According to HSEsol, a (11-20)-oriented slab of RuMoGe (thickness t ≈ 8 Å (ordered-cell indices), W substitution at the outermost Ru sites) has a computed energy band gap of 0.00 eV.
At the HSE06 level, the (110) face of Ga4Ca3Si2 (C2/m, No. 12) (7.8-Å-thick slab) shows a computed energy band gap of 0.00 eV.
Experiment gives bulk InNi3 (P63/mmc) a band gap of 0 eV (a metal, no gap). At the HSE06 level, the (10-10) face of D019 InNi3 (4.6-Å-thick slab) shows a computed energy band gap of 0.00 eV.
At the vdW-DF3-opt2 level, the (010) face of Zn2Cu4Y3 (C2/m, No. 12) (4.3-Å-thick slab) shows a computed energy band gap of 0.00 eV.
According to WC, a (110)-oriented slab of zirconium(IV) oxide (ZrO2) (~7 Å thick) has a computed energy band gap of 3.26 eV.
At the HSE06 level, Ni6PdCo5 (Cmmm, No. 65) shows a computed energy band gap of 0.00 eV.
According to r²SCAN, the (110) face of Au2Nb3 (I4/mmm, No. 139) (9.5-Å-thick slab) has a computed energy band gap of 0.00 eV.
According to vdW-DF2, Zn8AgSc3 (P3m1, No. 156) has a computed energy band gap of 0.00 eV.
According to MS-B86bl, ordered In2Se0.5S0.5 (C2/m, No. 12) has a computed energy band gap of 0.00 eV.
At the HSE06 level, the (110) face of Co5Hf4Y (P4/mmm, No. 123) (8.9-Å-thick slab) shows a computed energy band gap of 0.00 eV.
At the PBEsol level, the (100) face of Zr2Fe2CSi2 (C2/m, No. 12) (4.0-Å-thick slab) shows a computed energy band gap of 0.00 eV.
According to rev-vdW-DF2, PbAgCs2Br6 (I4/m, No. 87) has a computed energy band gap of 0.00 eV.
According to HSE06, Pb3SnF12 (P4/mmm, No. 123) has a computed energy band gap of 3.37 eV.
At the SG4 level, the (110) face of AuMgCa2 (P4/mmm, No. 123) (5.1-Å-thick slab) shows a computed energy band gap of 0.00 eV.
At the r²SCAN level, iodide of Millon's base (Hg2NI) shows a computed energy band gap of 0.85 eV.
At the HSEsol level, the (10-10) face of Pd2Co3Fe (P-3m1, No. 164) (9.0-Å-thick slab) shows a computed energy band gap of 0.00 eV.